Zr2FePd in P4/mmm was studied in vdW-DF-cx, where its density of states within about 0.4 eV of the Fermi energy equals 0.921 states/eV per atom, its spin polarisation of the electronic states near the Fermi level equals 10.65 % and its maximum spin magnetic moment on a single atom equals 1.227 Bohr magnetons.

Within hybrid DFT (HSE06), Sn4Ge7Si in No. 156 (-2% biaxial strain parallel to (0001)) is found to have a density of states within about 0.4 eV of the Fermi energy of 0.122 states/eV per atom and a mean biaxial stress (tension positive) of -2.721 GPa.

In3Al3As2N3Sb in No. 8 was studied in DFT (PBEsol), where its density of states within about 0.4 eV of the Fermi energy equals 0.120 states/eV per atom.

La6AsP3Se2 in No. 5 (+2.4% biaxial strain parallel to (100)) was studied in rev-vdW-DF2, where its density of states within about 0.4 eV of the Fermi energy equals 0.376 states/eV per atom.

Within OFR2, ordered ZrTaSi0.5Ge0.5 in No. 74 (-1% biaxial strain parallel to (001)) is found to have a density of states within about 0.4 eV of the Fermi energy of 0.395 states/eV per atom.

Within hybrid DFT (HSE06), Ca6AgAuSn4 in No. 139 is found to have a density of states within about 0.4 eV of the Fermi energy of 0.400 states/eV per atom.

PtNiAgAl3 in No. 99 was studied in DFT (LDA), where its density of states within about 0.4 eV of the Fermi energy equals 0.318 states/eV per atom.

Within DFT (PBEsol), BaInZnGa2 in F222 is found to have a density of states within about 0.4 eV of the Fermi energy of 0.344 states/eV per atom and a highest zone-center phonon frequency of the computed cell of 206.8 cm⁻¹.

Within DFT (PBEsol), Ir6Zn3ZrAl2 in No. 71 (+0.75% biaxial strain parallel to (100)) is found to have a density of states within about 0.4 eV of the Fermi energy of 0.246 states/eV per atom, a strain-induced change in total energy of 2.044 meV/atom and a mean biaxial stress (tension positive) of 3.021 GPa.

Experimentally, RuAl (Pm-3m) has a shear modulus of 106 GPa (polycrystal, experimental column of Table 8), a Young's modulus of 267 GPa and a Poisson's ratio of 0.28 (polycrystal, experimental column of Table 8). RuAl in No. 123 was studied in DFT (r2SCAN), where its density of states within about 0.4 eV of the Fermi energy equals 0.724 states/eV per atom, its polycrystalline shear modulus in the Voigt-Reuss-Hill approximation equals 118.6 GPa, its polycrystalline Young's modulus (Hill) equals 302.1 GPa, its highest zone-center phonon frequency of the computed cell equals 362.4 cm⁻¹, its ν_H equals 0.274 and its polycrystalline longitudinal sound velocity equals 6.895 km/s.

Within hybrid DFT (HSE06), ordered Sr0.5Ca0.5RuSi in No. 99 is found to have a density of states within about 0.4 eV of the Fermi energy of 0.258 states/eV per atom and a highest zone-center phonon frequency of the computed cell of 406.4 cm⁻¹.

Within OFR2, ordered Mg2.5Cd0.5Pt2Au in No. 139 is found to have a density of states within about 0.4 eV of the Fermi energy of 0.250 states/eV per atom.

ordered PtSe1.2Te0.8 in No. 156 ([11-20] axis strained uniaxially by +0.75%) was studied in vdW-DF3-opt2, where its density of states within about 0.4 eV of the Fermi energy equals 0.345 states/eV per atom.

Within DFT (r2SCAN), ordered Ba0.5Sr0.5O4 in No. 5 is found to have a density of states within about 0.4 eV of the Fermi energy of 1.028 states/eV per atom, a highest zone-center phonon frequency of the computed cell of 1233 cm⁻¹ and an energy of mixing ΔE_mix (reference states: BaO4 and SrO4, both in space group C2/c) of 11.21 meV/atom.

ZnHgAl in No. 129 was studied in rev-vdW-DF2 (remark: doubtful), where its density of states within about 0.4 eV of the Fermi energy equals 0.312 states/eV per atom.

Within mTASK, FeHfSb2 in P-3m1 is found to have a density of states within about 0.4 eV of the Fermi energy of 0.456 states/eV per atom.

Within DFT (LDA), ZrSe3 in No. 11 is found to have a density of states within about 0.4 eV of the Fermi energy of 0.182 states/eV per atom.

Within DFT (r2SCAN), ordered LiGe2Sb2.5As0.5 in No. 8 is found to have a density of states within about 0.4 eV of the Fermi energy of 0.103 states/eV per atom.

Within r2SCAN+D3(BJ), BaGaSi in No. 187 is found to have a density of states within about 0.4 eV of the Fermi energy of 0.422 states/eV per atom and an energy of mixing ΔE_mix (reference states: BaSi2 and BaGa2, both in space group P-3m1) of -54.80 meV/atom.

Within DFT (LDA), Ta2Fe2MoNi in No. 12 is found to have a density of states within about 0.4 eV of the Fermi energy of 1.114 states/eV per atom, a spin polarisation of the electronic states near the Fermi level of 3.33 % and a maximum spin magnetic moment on a single atom of 0.508 Bohr magnetons.

Within DFT (PBEsol), HfZr5Ga3O3 in No. 8 is found to have a density of states within about 0.4 eV of the Fermi energy of 0.596 states/eV per atom, a polycrystalline shear modulus in the Voigt-Reuss-Hill approximation of 51.33 GPa, a polycrystalline Young's modulus (Hill) of 138.4 GPa, a highest zone-center phonon frequency of the computed cell of 460.3 cm⁻¹, an energy of mixing ΔE_mix (reference states: Hf2GaO and Zr2GaO, both in space group R3m) of -2.206 meV/atom and a ν_H of 0.348.

Within DFT (PBEsol), corundum-type Ti2O3 in No. 167 is found to have a density of states within about 0.4 eV of the Fermi energy of 0.583 states/eV per atom and a highest zone-center phonon frequency of the computed cell of 540.5 cm⁻¹.

Within MS-PBEl, Hf2TiZr6Ag3 in No. 65 (-1.5% biaxial strain parallel to (001)) is found to have a density of states within about 0.4 eV of the Fermi energy of 0.851 states/eV per atom.

Nb5Si in No. 65 was studied in HISS, where its density of states within about 0.4 eV of the Fermi energy equals 0.544 states/eV per atom.

PdPt2Sn4 in No. 8 was studied in SG4, where its density of states within about 0.4 eV of the Fermi energy equals 0.343 states/eV per atom and its energy of mixing ΔE_mix (reference states: Pd3Sn4 and Pt3Sn4, both in space group C2/m) equals -11.33 meV/atom.

Within HSE12s, MoW5Co2 in P-4m2 is found to have a density of states within about 0.4 eV of the Fermi energy of 0.412 states/eV per atom, a spin polarisation of the electronic states near the Fermi level of -2.82 % and a maximum spin magnetic moment on a single atom of 2.609 Bohr magnetons.

Al4CoNi in No. 10 was studied in DFT (PBEsol), where its density of states within about 0.4 eV of the Fermi energy equals 0.292 states/eV per atom and its highest zone-center phonon frequency of the computed cell equals 458.8 cm⁻¹.

Within r2SCAN+D3(BJ), 4Hb-TaS2 in P63/mmc (-0.5% biaxial strain in the (0001) plane) is found to have a density of states within about 0.4 eV of the Fermi energy of 0.504 states/eV per atom, a strain-induced change in total energy of 0.776 meV/atom and a mean biaxial stress (tension positive) of -1.306 GPa.

Lu2InSn3O6 in No. 12 (-1% biaxial strain parallel to (010)) was studied in DFT (r2SCAN), where its density of states within about 0.4 eV of the Fermi energy equals 0.124 states/eV per atom, its strain-induced change in total energy equals 2.396 meV/atom and its mean biaxial stress (tension positive) equals -2.384 GPa.

Within DFT (LDA), TiZn in No. 123 is found to have a density of states within about 0.4 eV of the Fermi energy of 1.063 states/eV per atom and a maximum spin magnetic moment on a single atom of 0.000 Bohr magnetons.

TiMo3 in No. 71 was studied in DFT (r2SCAN), where its density of states within about 0.4 eV of the Fermi energy equals 0.663 states/eV per atom.

W3VGeSi7 in No. 99 was studied in vdW-DF3-opt2, where its density of states within about 0.4 eV of the Fermi energy equals 0.240 states/eV per atom.